Calculated properties

brannerite-type ZnV2O6 (space group C2/m) was studied in r2SCAN, of the electrons alone, where its birefringence magnitude equals 0.314 and its optical refractive index equals 2.372.
In the lab, Ca3Rh8B6 (Fmmm) shows a band gap of 0 eV (a metal, no gap). Ca3Rh8B6 (space group Fmmm) was studied in r²SCAN, where its calculated E_gap equals 0.00 eV.
low-temperature orthorhombic sodium cyanide (space group No. 59) was studied in HSE, where its net magnetization equals 0.00 μ_B/atom.
Within r²SCAN, the yttrium copper zinc phosphide YCuZnP2 (space group No. 156) is found to have a static dielectric constant of 24.9.
BaSbS3 (space group No. 14) (gap: G0W0, wavelength: 589, thickness: 500) was studied in r2SCAN with independent particles and G0W0's gap, at 589 nm, where its sub-direct-gap refractive index n(589 nm) equals 2.33 and its birefringence at 589 nm (if below the direct band gap) equals 0.069.
Within r2SCAN+rVV10, the potassium barium hydride K5BaH2 (space group No. 164) is found to have a formation energy per atom of -0.13 eV per atom.
Within r²SCAN, the cesium lead hydride CsPbH (space group No. 166) is found to have a density of 5.31 g cm⁻³, a formation energy with respect to competing phases of 76 meV per atom, a cohesive energy of the solid of 2.14 eV per atom and a total density of states (TDOS) at E_F of 0.15 per eV per atom.
the copper iridium oxide CuIrO2 (space group No. 166) was studied in r²SCAN, where its V/N equals 12.2 Å³ per atom.
Within GGA-PBEsol, CaTh2N2F4 (space group No. 139) (temperature: 300) is found to have a 4ph share of the total scattering rate of heat-carrying phonons in a PBEsol phonon BTE calculation at 300 K of 9 % and a Λ_50 (PBEsol phonon BTE, 300 K) of 6.6 nm.
ZrNiSi3 (space group Cmmm) was studied in r²SCAN, where its density equals 5.20 g cm⁻³, its formation energy with respect to competing phases equals -8 meV per atom, its cohesive energy of the solid equals 5.50 eV per atom and its total density of states (TDOS) at E_F equals 0.20 per eV per atom.
Within r2SCAN+rVV10, the barium lead chloride Ba3Pb2Cl10 (space group No. 62) is found to have a net magnetization of 0.00 μ_B/atom.
Within r2SCAN, of the electrons alone, at long wavelengths, TiPN3 (space group Cc) is found to have an optical refractive index of 2.385 and a birefringence magnitude of 0.371.
the indium hafnium fluoride InHfF7 (space group No. 63) was studied in r²SCAN (remark: without LO-TO splitting), where its top zone-centre optical mode equals 631 cm^-1.
Within r2SCAN+rVV10, Pb2IBr2Cl (space group Pmc21) is found to have a net magnetization of 0.00 μ_B/atom.
Within r²SCAN, Al2VO4(PO4) (space group No. 81) is found to have a calculated smallest direct gap of 4.13 eV.
Experimentally, Sn2P2Se6 (Pc) has a band gap of 2.0 eV (77 K). tin selenohypodiphosphate (space group No. 7) was studied in r2SCAN+rVV10, where its calculated smallest direct gap equals 1.76 eV.
Within r²SCAN, marcasite-type OsAs2 (temperature: 300) is found to have a r2SCAN-BTE phonon thermal conductivity at 300 K, maximised over all directions of 31.01 W/(m K), a κ_lat along the lowest-conductivity axis (T = 300 K, r²SCAN) of 27.60 W/(m K), a r2SCAN anisotropy ratio (max/min) of the lattice thermal conductivity κ_L at 300 K of 1.1, an isotope-pure κ_ph at T = 300 K, averaged over directions (BTE, r2SCAN) of 29.92 W/(m K), a mode-averaged phonon linewidth normalized by frequency at 300 K with the r2SCAN meta-GGA of 0.3 % and a r2SCAN BTE coherent share of κ_lat at 300 K of 0.0 %.
Within optB86b-vdW, the sodium protactinium oxide NaPa3O8 (space group No. 166) is found to have a formation energy per atom of -3.51 eV per atom.
pyrite-type silicon diphosphide (space group No. 205) was studied in isotropic Eliashberg theory in PBEsol, where its superconducting critical temperature T_c from the isotropic Eliashberg equations equals 0.0 K.
the cesium magnesium chloride Cs2MgCl4 (space group No. 62) was studied in r2SCAN+rVV10, where its formation energy per atom equals -2.32 eV per atom.
Within HSE, the calcium beryllium phosphide CaBe2P2 (space group No. 164) is found to have a calculated E_gap of 1.36 eV.
the lithium strontium antimonide LiSrSb (space group No. 194) was studied in r2SCAN+rVV10, where its net magnetization equals 0.00 μ_B/atom.
When K2Zn(CN)4 (Fd-3m) is measured, the density is 1.673 g/cm³ (pycnometry). K2Zn(CN)4 (space group Fd-3m) was studied in r²SCAN, where its density equals 1.68 g cm⁻³, its formation energy with respect to competing phases equals 121 meV per atom and its cohesive energy of the solid equals 5.00 eV per atom.
Within r²SCAN, Mg2AsI (space group P63mc) is found to have a density of 3.85 g cm⁻³, a formation energy with respect to competing phases of 24 meV per atom and a cohesive energy of the solid of 2.82 eV per atom.